wakefieldite (YVO₄), temperature: 300 | Boltzmann equation in r2SCAN | average lattice thermal conductivity at 300 K (r2SCAN): 9.2 W/(m·K) | minimum principal component of κ_ph(300 K) from the BTE at the r²SCAN level: 8.08 W/(m·K) | κ_L anisotropy (max/min) at 300 K from the r²SCAN phonon BTE: 1.42 | ⟨Γ/ω⟩ (phonon BTE, r2SCAN, 300 K): 1.9 % | off-diagonal share of the lattice thermal conductivity at 300 K from r2SCAN Boltzmann transport: 5 % [experiment: thermal conductivity = 12.1 W/(m K) (along c, 295 K, quasi-one-dimensional flash method)]
BaNiSn₂ (No. 63) | r2SCAN | magnetization M: 0.00 μ_B/atom